First-principles data

We ran vdW-DF-C09 on Ba₃Al₂Pb₂ in Immm, no. 71 and found that its Debye temperature from elastic wave velocities is 180.6 K.
We ran PBE on Sn3GeSi2N8 in Pm (+1% biaxial strain in the (001) plane) and found that its longest Si bond length in the first coordination shell is 1.860 Å and its out-of-plane strain ε⊥ for the (001) orientation is -0.771 %.
We ran GFN1-xTB (tight binding) on MoSSe in P3m1, no. 156 (+3% (0001) biaxial strain) (remark: doubtful: it relaxed to a cell whose proportions differ from the given one's by over 8%) and found that its volume is 20.0 Å³ per atom.
We ran HSE06 on an isolated sheet of tin monosulfide and found that its theoretical band gap Eg is 1.60 eV.
We ran PET-OMat-S (machine-learned potential) on wurtzite GaN in P63mc (-2% uniaxial strain along [1-100]) and found that its volume is 11.6 Å³ per atom. Experiment gives unstrained GaN (P63mc) a volume of 11.52 Å³/atom (diffraction).
When ZnSnSb2 in I-42d (+0.8% uniaxial strain along [001]) is calculated with BLYP+D3, the volume is 33.2 Å³ per atom.
We ran r2SCAN+D3(BJ)-ATM on Al₄B₄N₄As₃P in P6̄m2, no. 187 (+1.5% (0001) biaxial strain) and found that its volume is 16.0 Å³ per atom.
When Ag₃Bi in P6̄m2, no. 187 is calculated with revPBE, the theoretical band gap Eg is 0.00 eV.
When MgCdZn₂O₄ in P3m1, no. 156 (P3m1-ordered, unlike-pair fraction 40%) is calculated with MACE-MPA-0 (machine-learned potential), the volume is 13.4 Å³ per atom.
We ran PBE on Pb₂MgSe₂Te in P3̄m1, no. 164 and found that its volume is 28.5 Å³ per atom.
We ran r²SCAN on YTaO4 in Pmma and found that its theoretical band gap Eg is 1.49 eV. In the lab, YTaO4 (phase not stated) shows an optical gap of 5.0 eV (luminescence excitation spectrum).
We ran PBEsol on Sn₂Si₃ in Imm2, no. 44 (+0.5% (100) biaxial strain) and found that its volume is 25.4 Å³ per atom.
We ran LDA on TiWAlC in P-6m2 (P-6m2 order with 0% unlike pairs) and found that its volume is 13.1 Å³ per atom.
We ran PBE on Zr₃GeO₈ in Cmmm, no. 65 (at the lattice parameters of Sn₃GeO₈) and found that its Debye temperature from elastic wave velocities is 618.0 K.
We ran PBE on Ge3Si7 in R3m and found that its volume is 21.4 Å³ per atom.
When NbWGe₂Si₂ in Cm, no. 8 (+1% (001) biaxial strain) is calculated with PBE+SOC, the theoretical band gap Eg is 0.00 eV.
We ran PBEsol on lead nickel tungstate in Fm3̄m, no. 225 (uniaxially strained by +1% along [001]) (remark: doubtful) and found that its CBM effective mass is 0.71 m_e.
When MnWCoNi in Fmmm, no. 69 (+1.5% biaxial strain in (001), no Poisson relaxation) is calculated with vdW-DF-cx (remark: doubtful: it includes the strain energy of another functional's geometry), the elastic strain energy is -12.87 meV per atom.
We ran vdW-DF-C09 on Cd₄S₃Te in P3m1, no. 156 (-1.2% (0001) biaxial strain) and found that its elastic strain energy is 2.059 meV per atom and its average of the two in-plane principal stresses (tension taken as positive) is -1.033 GPa.
We ran PBEsol on Sn2CGe in Pmm2 (remark: doubtful) and found that its mean density of states in a window of roughly ±0.2 eV centred on EF is 0.316 states/eV per atom and its Fermi-surface average of vF is 7.179 10⁵ m/s.
We ran PBE0 on Mg₂ZrTiO₆ in P4/mmm, no. 123 and found that its theoretical band gap Eg is 3.21 eV.
When MnBO₃ in R3̄c, no. 167 is calculated with PET-OMat-S (machine-learned potential), the volume is 9.4 Å³ per atom.
We ran PBEsol on Mo2Ru2NiSi4 in P3m1 and found that its mean density of states in a window of roughly ±0.2 eV centred on EF is 0.659 states/eV per atom.
When InAl₆N₅As₂ in Imm2, no. 44 is calculated with optB88-vdW (remark: doubtful: it includes the strain energy of another functional's geometry), the E_f is -1.00 eV per atom.